According to DFT-LDA, wurtzite-type GaN with charge-balanced vacancy concentrations of 4.17% on the cation sublattice and 4.17% on the N sublattice (variable-cell relaxation to zero stress, Ga$_{46}$N$_{46}$ supercell) has a lattice constant a of 3.164 angstrom and a c-axis lattice constant of 5.163 angstrom.
According to GGA-PBEsol, Y-doped polar orthorhombic (Pca2_1) HfO$_{2}$ with Y on 6.25% of cation sites, compensating vacancies on 1.56% and uncompensated vacancies on 3.12% of the O sites (fully relaxed, single Hf$_{30}$Y$_{2}$O$_{61}$ SQS) (remark: not checked against measurements; an electronic state is unsure) has a lattice constant a of 5.234 angstrom, a b-axis lattice parameter of 5.035 angstrom and a c-axis lattice constant of 5.054 angstrom.
At the r2SCAN+rVV10 level, wurtzite Al$_{0.67}$Sc$_{0.33}$N with 12.5% Y on the cation sublattice (fully relaxed, single Al$_{26}$Sc$_{16}$Y$_{6}$N$_{48}$ SQS) (remark: not checked against measurements) shows a lattice constant a of 3.368 angstrom and a c-axis lattice constant of 5.000 angstrom.
At the GGA-PBEsol level, rock salt AlN with Mg on 2.08% of the cation sites and O on 2.08% of the anion sites (stress-free, one quasi-random Al47MgN47O cell) (remark: not checked against measurements) shows a lattice constant a of 4.050 angstrom.
According to GGA-PBEsol, the ferroelectric orthorhombic phase of HfO$_{2}$ with 50% Zr on cation sites, the dopants filling neighbouring cation layers perpendicular to [010] one after another (variable-cell relaxation to zero stress, Hf$_{16}$Zr$_{16}$O$_{64}$ supercell) has a lattice constant a of 5.242 angstrom, a b-axis lattice parameter of 5.035 angstrom and a c-axis lattice constant of 5.056 angstrom.
According to GGA-PBEsol, anatase TiO$_{2}$ co-doped with 1 Mg on Ti and 2 F on O sites per 16 formula units (most stable of the configurations tested, unstressed, C2 space group, axes in the ideal anatase setting with a ≤ b) (remark: not checked against measurements) has an a of 3.778 angstrom, a unit cell parameter b of 3.778 angstrom, a c lattice parameter of 9.576 angstrom and a formula-unit volume of 34.17 Å3.
At the r2SCAN+rVV10 level, CaHfO$_{3}$ perovskite ((110) epilayer, +2% equibiaxial strain, Pnma, pseudocubic axes chosen so that a ≤ b) (remark: not checked against measurements) shows an a of 3.970 angstrom, a unit cell parameter b of 3.970 angstrom, a c lattice parameter of 4.056 angstrom, a formula-unit volume of 63.86 Å3, a ⟨B–X–B⟩ angle (B = octahedral cation, X = bridging anion) of 146.5 ° and a maximum deviation of the cell angles from 90° of 2.5 °.
At the DFT-LDA level, In-doped layered hexagonal AlN (8.33% of cation sites, layers held flat) (Al$_{44}$In$_{4}$N$_{48}$ SQS supercell, one configuration, coherent with wurtzite (0001) at 0% biaxial strain) (remark: not checked against measurements) shows a lattice constant a of 3.121 angstrom and a c-axis lattice constant of 4.474 angstrom.
At the HSE level, Pca2₁ Hf$_{0.25}$Zr$_{0.75}$O$_{2}$ with 6.25% Ge on the cation sites (fully relaxed, single Zr$_{23}$Hf$_{7}$Ge$_{2}$O$_{64}$ SQS) (remark: not checked against measurements) shows a lattice constant a of 5.302 angstrom, a b-axis lattice parameter of 5.030 angstrom and a c-axis lattice constant of 5.064 angstrom.
At the r²SCAN level, HfPtAl (No. 190) shows an a of 7.092 angstrom and a c lattice constant of 7.178 angstrom. Experiment gives it a = 7.092, c = 7.115 Å (polycrystal, X-ray powder diffraction).
At the r2SCAN+rVV10 level, rutile TiO$_{2}$ with 2 Ti replaced by La and 1 oxygen vacancy in a supercell of 8 formula units (most stable arrangement found, (001)-oriented film, +2% in-plane biaxial strain, P1 symmetry, axes of the ideal rutile cell, a ≤ b) (remark: not checked against measurements; the rutile cell is partly reconstructed) shows an a of 5.103 angstrom, a unit cell parameter b of 5.165 angstrom, a c lattice parameter of 3.051 angstrom, a formula-unit volume of 39.17 Å3 and a maximum deviation of the cell angles from 90° of 11.9 °.
According to r²SCAN, wurtzite AlN with 50% Ga on the cation sublattice (fully relaxed, single Al$_{24}$Ga$_{24}$N$_{48}$ SQS) has a lattice constant a of 3.144 angstrom and a c-axis lattice constant of 5.090 angstrom.
At the r2SCAN+rVV10 level, rutile-structured TiO$_{2}$ (I212121 phase, (001) thin film with +1% in-plane biaxial strain, axes as in undistorted rutile, a ≤ b) (remark: not checked against measurements; its symmetry isn't settled) shows an a of 4.630 angstrom, a unit cell parameter b of 4.630 angstrom, a c lattice parameter of 2.934 angstrom and a formula-unit volume of 31.45 Å3.
According to RPBE, CuAuSn (No. 139) has an a of 4.2151 angstrom and a c lattice constant of 13.0937 angstrom.
According to r2SCAN+rVV10, rutile-structured TiO$_{2}$ with Ti-site Ge substitution (7 in 8 f.u.) (one quasi-random cell, stress-free, space group Immm, the ideal rutile cell's axes a ≤ b) (remark: not checked against measurements) has an a of 4.428 angstrom, a unit cell parameter b of 4.428 angstrom, a c lattice parameter of 2.887 angstrom, a formula-unit volume of 28.30 Å3 and a maximum deviation of the cell angles from 90° of 0.2 °.
According to r2SCAN+rVV10, polar Pca2₁ Hf$_{0.5}$Zr$_{0.5}$O$_{2}$ containing Cr on 12.5% of cation sites together with compensating O-site vacancies on 3.12% of O sites (fully relaxed, single Hf$_{14}$Zr$_{14}$Cr$_{4}$O$_{62}$ SQS) (remark: not checked against measurements) has a lattice constant a of 5.234 angstrom, a b-axis lattice parameter of 5.016 angstrom and a c-axis lattice constant of 5.041 angstrom.